Calculated properties

At the HSE06 level, wurtzite-derived ZnTiN2 shows a volume per atom of 12.0 Å^3/atom. According to GFN1-xTB (tight binding), 2H-SiC (P63mc) has a volume per atom of 11.3 Å^3/atom. Experimentally, SiC (P63mc) has a volume of 10.34 Å³/atom (diffraction). At the r2SCAN level, Li3Zn5Ag6 (Amm2, No. 38) shows a volume per atom of 15.2 Å^3/atom. According to PBEsol, Sr4RhPt (C2/c, No. 15) has a volume per atom of 31.1 Å^3/atom. At the PET-OMat-S (machine-learned potential) level, Hf3Ru2Ir (P4/mmm, No. 123) shows a volume per atom of 17.2 Å^3/atom. At the r2SCAN level, Cs2Tl2Te2Se (P-1, No. 2) shows a volume per atom of 44.2 Å^3/atom. At the SevenNet-0 (machine-learned potential) level, Ti6CuTeSe (P-6, No. 174) shows a volume per atom of 17.0 Å^3/atom. At the r2SCAN level, Sc2InSi2 (P4/mbm) shows a volume per atom of 18.7 Å^3/atom. At the EAM (force field) level, ZrCuAl (P-62m, No. 189) (remark: doubtful: it relaxed to a cell whose proportions differ from the given one's by over 8%) shows a volume per atom of 16.5 Å^3/atom. According to PBEsol, ordered In0.2Al0.2Ga0.6Sb (Cm, No. 8) has a volume per atom of 29.9 Å^3/atom. According to r²SCAN+D3(BJ), HfZr2Se3Te2S (Cm) has a volume per atom of 27.5 Å^3/atom. According to r2SCAN, ordered Cd0.6Hg0.4S0.8Se0.2 (I-4m2, No. 119) has a volume per atom of 26.3 Å^3/atom.